Within LDA, InCuI4 (space group P-3m1, trigonal) is found to have a volume per atom of 29.8 Å³/atom.
SnFe6Ge2Si3 (space group P3m1, trigonal) (+2.4% [0001] uniaxial strain) was studied in PBEsol, where its magnetic moment per atom equals 0.57 Bohr magnetons per atom.
Within r2SCAN, SnZrSr2O6 (space group Fm-3m, cubic) is found to have an average electron effective mass of 0.38 m₀.
W2NbTaSe8 (space group P-6m2, hexagonal) (-1.5% [11-20] uniaxial strain) was studied in GFN1-xTB (tight binding), where its volume per atom equals 18.3 Å³/atom.
Within rSCAN, Ge2SiN4 (space group Fd-3m) is found to have a volume per atom of 9.3 Å³/atom.
Within PBE+D4, AlIn2AsSb2 (space group Imm2, orthorhombic) (biaxially strained by +2.4% in the (100) plane) is found to have a volume per atom of 31.7 Å³/atom.
Within WC, Ni3Fe (space group Pmmn) (+3% biaxial strain in the (001) plane, other dimensions held) is found to have a density of states within about 0.2 eV of the Fermi energy of 0.963 states/eV per atom, a spin polarization P close to the Fermi level of -66.76 % and a max. atomic spin moment ms of 2.953 Bohr magnetons. As measured, unstrained Ni3Fe (Pm-3m) has an ordered moment of 2.75 μB (for Fe, neutron diffraction).
Nb4TaC2N3 (space group P-6m2) was studied in rSCAN, where its density of states within about 0.2 eV of the Fermi energy equals 0.434 states/eV per atom.
ZnMg2O3 (space group P-3m1, trigonal) (biaxially strained by +0.5% in the (11-20) plane) was studied in PBEsol, where its a-axis lattice constant equals 3.006 Å, its c lattice constant equals 7.344 Å, its D_calc equals 4.700 g/cm³, its average nearest-neighbor distance equals 2.109 Å, its shortest Mg–neighbor distance in the first coordination shell equals 2.099 Å and its longest Mg–X distance (X = first-shell neighbor) equals 2.124 Å.
Within PBEsol, K2TlScBr6 (space group Fm-3m) (at 4 GPa) is found to have a directional harmonic mean hole mass ⟨1/mh*⟩⁻¹ of 0.442 m₀.
PbGeCO (space group P3m1, trigonal) was studied in LDA, where its volume per atom equals 15.4 Å³/atom.
In2B3N5 (space group Fmm2, orthorhombic) was studied in rev-vdW-DF2, where its volume per atom equals 11.5 Å³/atom.
Pt6Si2Ge (space group P-6) was studied in PBE, where its density of states within about 0.2 eV of the Fermi energy equals 0.204 states/eV per atom.
Zn2MgCd3O6 (space group P31m, trigonal) (+0.5% [11-20] uniaxial strain) was studied in PBEsol, where its volume per atom equals 13.9 Å³/atom.
β-BiI (+1% [100] uniaxial strain) was studied in r²SCAN+D3(BJ), where its directional harmonic mean hole mass ⟨1/mh*⟩⁻¹ equals 0.706 m₀.
WRuO5 (space group Amm2, orthorhombic) (sheared by +2.25% between the [010] and [001] axes) was studied in AM05, where its density of states within about 0.2 eV of the Fermi energy equals 0.246 states/eV per atom.